[hybrid DFT (HSE06)] Cs3Ca3SeI8 in #8, far pair: theoretical largest energy gap near the Fermi level = 2.664 eV, theoretical ε(lowest unoccupied) − ε(highest occupied) = 1.641 eV, total spin moment ms of the cell = 2 Bohr magnetons, maximum site-projected spin moment = 0.737 Bohr magnetons
[r2SCAN-L] Hf2Ta3Nb2C7 in #107: electronic density of states near the Fermi level (within about 0.4 eV) = 0.303 states/eV per atom
[DFT-PBEsol] CuAl6 in #139: electronic density of states near the Fermi level (within about 0.4 eV) = 0.346 states/eV per atom
[DFT (r2SCAN)] Mn2RhSe4 in #1, H_i (q = 0) defect, 35-atom cell, from the pure elements: defect formation energy = 0.75 eV
[BEEF-vdW] Sc6GeS5 in C2/m, P substituting for S (site 3 of 3), 1 in 20: electronic density of states near the Fermi level (within about 0.4 eV) = 0.465 states/eV per atom
[TASK] Fr2NaTlF6 in #225 (remark: doubtful): theoretical largest energy gap near the Fermi level = 5.208 eV
[DFT-PBEsol] In3Te2 in #12: electronic density of states near the Fermi level (within about 0.4 eV) = 0.341 states/eV per atom
[DFT-PBEsol] Ca2ScRh7P3 in I-4m2, La substituting for Ca, 1 in 4: substitution energy = -0.81 eV
[DFT-PBEsol] Mo4Co3NiGe4 in #6: E_f = -0.23 eV/atom
[vdW-DF-C09] Y3IrAg2 (10-10) surface in #164, 12.8 Å film (remark: doubtful: it includes the strain energy of another functional's geometry): surface energy = 1.52 J/m^2
[DFT (r2SCAN)] Ba4SbTe2Br in I4/mmm, (100) surface, 10.3 Å film: surface energy = 0.30 J/m^2
[DFT-PBEsol] KZn4P3 in R-3m, (11-20) surface, 4.0 Å film: surface energy = 0.52 J/m^2
[DFT (r2SCAN)] NiBiF5 in C2/c, Al substituting for Ni, 1 in 4 (remark: not the ground state): theoretical largest energy gap near the Fermi level = 2.151 eV, theoretical ε(lowest unoccupied) − ε(highest occupied) = 0.021 eV
[hybrid DFT (HSE06)] Y8GaAl2 in #2, Vac_Al (q = 0) defect, 33-atom cell: electronic density of states near the Fermi level (within about 0.4 eV) = 0.812 states/eV per atom
[hybrid DFT (HSE06)] HfZrBiSb (11-20) surface in #164, 6.2 Å film: electronic density of states near the Fermi level (within about 0.2 eV) = 0.402 states/eV per atom
[rev-vdW-DF2] Ta5CdSe12 in #157, far pair: electronic density of states near the Fermi level (within about 0.4 eV) = 0.515 states/eV per atom
[DFT-PBEsol] EuAgSeF in #129: lattice constant a = 4.062 Å, unit cell dimension c = 9.108 Å, ρ_calc = 7.907 g/cm³, mean nearest-neighbour distance = 2.619 Å, closest atom–atom distance = 2.482 Å; vs experiment: a = 4.154, c = 9.218 Å (293 K, diffraction)
[DFT (r2SCAN)] YbCuSb (11-20) surface in #186, 6.7 Å film (remark: doubtful: it includes the strain energy of another functional's geometry): surface energy = 1.05 J/m^2
[DFT (r2SCAN)] Nb3WMo2 (010) surface in #8, 8.0 Å film: mean nearest-neighbour distance = 2.608 Å, vertical distance between the film's topmost and bottommost nuclei = 6.465 Å, closest atom–atom distance = 2.475 Å
[PET-MAD-S 1.6 (machine-learned potential)] Rh2Sn3 (11-20) surface in #194, 8.3 Å film: surface energy = 1.17 J/m^2
[hybrid DFT (HSE06)] TaW3 in #123, Mo_W defect (next to 8 W), 1 in 24: electronic density of states near the Fermi level (within about 0.4 eV) = 0.331 states/eV per atom
[PBEsol+D3(BJ)] Ge2Sn3C3 in #6: electronic density of states near the Fermi level (within about 0.4 eV) = 0.085 states/eV per atom
[PBEsol+SOC] Ba3Y2MoO9 in #164, Vac_O (q = 0) defect (6-fold site), 30-atom cell: total spin moment ms of the cell = 1.994 Bohr magnetons, maximum site-projected spin moment = 0.514 Bohr magnetons, highest atom-resolved orbital moment mL in absolute value = 0.050 Bohr magnetons
[DFT-PBEsol] Ti3InS6 (11-20) surface in #148, 5.8 Å film: surface energy = 0.47 J/m^2